Calculated properties

LaTaO<sub>4</sub> (P2/c, #13) (+1% [001] uniaxial strain, lateral dimensions fixed) was studied in r²SCAN (remark: without LO-TO splitting), where its highest-frequency Γ mode without LO–TO splitting equals 789 cm^-1. In experiments on unstrained LaTaO4 (P21/c), the highest zone-centre phonon is 832 cm⁻¹ (polycrystal, 97.5% dense, infrared reflectivity fit).
Within r²SCAN, HfSnO4 (R-3m) is found to have an a-axis lattice constant of 3.527 Å, a unit-cell parameter c of 18.02 Å, a mass density of 9.268 g/cm³ and an average nearest-neighbor distance ⟨d<sub>NN</sub>⟩ of 2.174 Å.